Calculated properties

## β-quartz silica, biaxial ε∥ = +2.4%, (0001) plane
Tersoff (force field) results
strain-induced change in total energy: 5.364 meV/atom
average in-plane stress (tensile positive): 2.522 GPa

## monoclinic Ta3LuO9 (space group P21/m), biaxial ε∥ = -1.5%, (100) plane
r2SCAN results
remark: doubtful
CBM effective mass: 1.18 mₑ

## orthorhombic perovskite barium titanate
GLLB-SC results
CBM effective mass: 0.88 mₑ
observed: BaTiO3 (phase not stated): electron mass 10 m_e (smallest effective mass, slightly oxygen-deficient)

## monoclinic Mn12Lu2P7 (space group Pm)
PBE results
largest local spin magnetic moment μ_spin: 2.550 μ_B

## monoclinic ZnHgCd3Se5 (space group Cc)
r2SCAN results
CBM effective mass: 0.07 mₑ

## Sn2SSe, sheet, uniaxial strain of +2.4% parallel to the shortest primitive vector, no Poisson relaxation
rev-vdW-DF2 results
strain-induced change in total energy: 3.418 meV/atom
uniaxial stress (tension positive): 1.056 N/m

## orthorhombic Ni3CoSi8 (space group Pmmm), biaxial ε∥ = -2%, (001) plane
PBE results
maximum first-shell bond length around silicon: 2.361 Å
εzz (z normal to the (001) plane): 1.661 %

## hexagonal GeSi2C3 (space group P63mc)
PBEsol results
lowest zone-centre optic mode frequency (negative when imaginary): 102.2 cm^-1
direction-averaged optical dielectric constant: 7.451
polarization-averaged long-wavelength refractive index: 2.730
Δn (ne − no): 0.053

## monoclinic Mg4S3Te (space group Pm)
PBEsol results
CBM effective mass: 0.23 mₑ

## orthorhombic TiSiO4 (titanium orthosilicate) (space group Cmmm), +1.5% (010) biaxial strain, out-of-plane dimension fixed
AM05 results
calculated band gap Eg: 1.09 eV

## orthorhombic GaB3N3P (space group Pmm2), at p = 4 GPa
rev-vdW-DF2 results
mh* (harmonic average over directions): 0.607 mₑ

## wurtzite ZnS (space group P63mc), -2.4% biaxial strain in the (0001) plane
PBE+D3 results
volume: 18.8 A^3/atom
observed: unstrained ZnS (P63mc): volume 19.81 Å³/atom (diffraction)